First-principles data

orthorhombic ordered Sn0.75Ge0.25O2 (Immm)
functional: DFT-r2SCAN
lattice thermal conductivity along the most conductive direction at room temperature (BTE, r2SCAN): 34.53 W/m·K
κ_lat/α_linear (r2SCAN, 300 K): 5.92 MW/m

Mn3Al4Ge2 (C2), (001) surface
functional: DFT-r2SCAN
surface energy γ: 0.93 J/m²

tetragonal FeCo6Ni3 (P4/mmm)
functional: DFT-r2SCAN
average volume per atom: 10.8 Å³/atom

orthorhombic Fe2CoNi (Pmmm)
functional: DFT-r2SCAN
calculated density: 8.32 g/cm3
energy relative to the most stable decomposition products: 75 meV/atom
atomization energy per atom: 4.77 eV atom⁻¹
DOS at the Fermi level: 0.88 per eV per atom

orthorhombic LuSc2Pt3 (Cmmm)
functional: DFT-r2SCAN
E_form: -1.31 eV atom⁻¹

cubic Rb4Zn6Ga4SnSb12 (I-43m), temperature: 300
functional: derived from AMSET without the carriers' screening of phonons (r²SCAN's bands fitted to HSE06's, with spin-orbit coupling), and from the phonons' Boltzmann equation (r²SCAN)
p-type zT_max at 600 K with κ_lat extrapolated from 300 K: 0.89

orthorhombic V2WO8 (Cmm2)
functional: r²SCAN+rVV10
E_form: -2.40 eV atom⁻¹

Ag2CdSiTe4 (I-42m), temperature: 600, bands: hse06, carriers: electrons, doping: 19
functional: perturbation theory (r²SCAN)
AMSET input high-frequency relative permittivity: 9.4

rhombohedral MgGe4Se2 (R-3m)
functional: HSE06+D3
average volume per atom: 22.5 Å³/atom

rhombohedral MgW6O12 (R-3), temperature: 300, grain: 50
functional: Boltzmann equation in PET-MAD, on a structure that the potential relaxed and DFT didn't
proportion of lattice thermal conductivity due to interband phonon tunnelling at room temperature (Boltzmann transport, machine-learned interatomic potential): 2.68 %
4-phonon scattering normalised by total scattering for heat-transporting modes at room temperature (phonon Boltzmann equation, MLFF): 2.5 %
thermal-conductivity-weighted median phonon mean free path at room temperature from the BTE with a machine-learning interatomic potential: 150.9 nm
a-axis lattice thermal conductivity at room temperature (BTE, machine-learned potential): 14.92 W/m·K
κ_L along b at room temperature (BTE, MLIP): 14.92 W/m·K
lattice contribution to the c-axis thermal conductivity at room temperature from Boltzmann transport theory with a machine learning potential (MLP): 13.66 W/m·K

scheelite-type barium tungsten oxide
functional: r²SCAN+U
bulk elastic modulus: 63 GPa
expt.: bulk modulus = 57 GPa (scheelite, powder x-ray diffraction under pressure)

monoclinic Cu2CdSiSeS3 (Cm)
functional: DFT-HSE06
theoretical VBM–CBM gap: 2.14 eV

orthorhombic Lu3S4 (Cmmm), spin-orbit: if heavy
functional: the Boltzmann equation for a metal (r²SCAN, scaled by Ziman's formula, with PBEsol's spin-orbit correction)
ρ_ph(77 K) from Ziman's formula (r2SCAN, with any SOC correction): 3.81 μΩ-cm

OsSi7 (R-3), (11-20) surface
functional: DFT-r2SCAN
surface energy γ: 1.34 J/m²

trigonal Sr2LaO3 (P-3m1)
functional: DFT-r2SCAN
calculated density: 5.84 g/cm3
energy relative to the most stable decomposition products: 25 meV/atom
DOS at the Fermi level: 0.18 per eV per atom

lithium niobite (LiNbO2)
functional: DD-RSH-CAM with spin-orbit coupling
theoretical VBM–CBM gap: 2.52 eV